Simulation summary

strontium stannate (SrSnO3) (R-3c, #167) by DFT (LDA) -> volume per atom 13.1 Å³ per atom [measured: SrSnO3 (Pnma): volume 13.07 Å³/atom (diffraction)]
GeNO2 (Pm, #6), neutral Ge vacancy (site 1 of 2), 32-atom cell, from the pure elements by rVV10 -> E_f 10.42 eV
Sc2IrCo (Fm-3m, #225) by WC -> DOS near E_F (about ±0.4 eV) 0.414 states/eV per atom, degree of spin polarisation around E_F 14.45 %, largest on-site spin moment 0.575 μB
NbMo15 (Pm-3m), neutral Mo vacancy (site 3 of 4), 32-atom cell, Mo-rich by hybrid DFT (HSE06) (remark: doubtful: it includes the strain energy of another functional's geometry) -> E_f 4.13 eV
ZrRhAg2 (I4/mmm) by SG4 -> formation energy from the elements -0.36 eV per atom
MgZn2P2, (11-20)-cut slab, about 8 Å thick (on the ordered crystal's own axes) by hybrid DFT (HSE06) -> ionization potential (IP) 4.98 eV
Nb3CoRu2Si3 (Amm2, #38) by hybrid DFT (HSE06) -> calculated bandgap energy 0.00 eV
Ti2AgAl3 (R-3m, #166), Sn-for-Al substitution, 1 in 12 by PBEsol+SOC -> DOS near E_F (about ±0.4 eV) 0.863 states/eV per atom, net spin magnetic moment per cell 0.026 μB, largest on-site spin moment 0.006 μB